Simulation summary

AlScCs2C4O12 (space group P-1, triclinic)
functional: rMS-RPBEl
formation energy from the elements: -1.90 eV per atom

HfCuF6 (space group R-3, rhombohedral)
functional: TM
remark: doubtful: it includes the strain energy of another functional's geometry
formation energy from the elements: -2.94 eV per atom

Ga5PtRu4 (space group P4/mmm, tetragonal)
functional: PBEsol
formation energy from the elements: -0.38 eV per atom

Rh2SrO6 (space group P-31m, trigonal)
functional: PBEsol
remark: doubtful
formation energy from the elements: -1.25 eV per atom

V2Sb (space group I4/mmm, tetragonal)
functional: HSE06
remark: doubtful: it includes the strain energy of another functional's geometry
formation energy from the elements: -0.14 eV per atom

Ni3Ti (space group R-3m, rhombohedral)
functional: PET-OMat-S (machine-learned potential)
formation energy from the elements: -0.48 eV per atom
experiment: Ni3Ti (hexagonal, P63/mmc): formation enthalpy -33.5 kcal/mol (298 K)

CuAgCa2As2 (space group P-6m2, hexagonal)
functional: r²SCAN
formation energy from the elements: -0.88 eV per atom

Zr2Co2Au (space group Immm)
functional: PET-OMat-S (machine-learned potential)
formation energy from the elements: -0.39 eV per atom

AgNiF4 (space group Cmmm, orthorhombic)
functional: HSE06
formation energy from the elements: -1.77 eV per atom

Mg3Pd4Al2 (space group P-3m1)
functional: revTPSS
remark: doubtful: it includes the strain energy of another functional's geometry
formation energy from the elements: -0.69 eV per atom

In3Co2Mn (space group P4/mmm, tetragonal)
functional: MACE-MPA-0 (machine-learned potential)
formation energy from the elements: 0.15 eV per atom

InCuS2 (space group P1, triclinic)
functional: r²SCAN
formation energy from the elements: -0.61 eV per atom
experiment: InCuS2 (I-42d): formation enthalpy -222 kJ/mol (give or take 0.034, from 902 to 1,110 K, by Knudsen-cell mass spectrometry)